Simulation summary

With DFT-PBEsol, we obtain for the (1 1 0) rock salt PuBi surface (8.9 Å film) (remark: not the ground state) a γ$_{surf}$ of 0.99 J m-2.

With DFT (r2SCAN), we obtain for the (0 1 0) SrPb$_{4}$Se$_{5}$ surface (space group Immm) (12.2 Å film) a γ$_{surf}$ of 0.25 J m-2.

Calculations on a neutral La vacancy (site 3 of 4) in La10Sn4O3 (space group I4/mmm) (34-atom cell) with DFT (r2SCAN) yield a displacement d$_{max}$ of the most displaced host atom of 0.278 Å.

With DFT (r2SCAN), we obtain for monoclinic Ga$_{2}$S$_{3}$ a unit cell dimension a of 11.26 Å, a b-axis lattice constant of 6.457 Å and a c of 7.060 Å. Measurements on it find a = 11.121, b = 6.409, c = 7.012 Å (powder, synchrotron X-ray diffraction, on the paper's own axes).

With r2SCAN+rVV10, we obtain for a gallium substitutional on aluminum in InAlB$_{4}$N$_{6}$ (space group P3m1) (1 in 4) a substitutional energy of 2.07 eV.

With SG4, we obtain for the (100) surface of LaRhNiSnSb (space group P4/nmm) (4.4 Å film) a WF of 3.78 eV.

With r2SCAN+D3(BJ)-ATM, we obtain for the (11$\bar{2}$0) BaMoF$_{6}$ surface (space group R$\bar{3}$m) (11.2 Å film) an E$_{vac}$ − E$_{VBM}$ of 5.53 eV.

With DFT (r2SCAN), we obtain for the (11$\bar{2}$0) Hg$_{3}$ZnTe$_{4}$ surface (space group R3m) (11.3 Å film) a CBM depth below vacuum of 4.27 eV.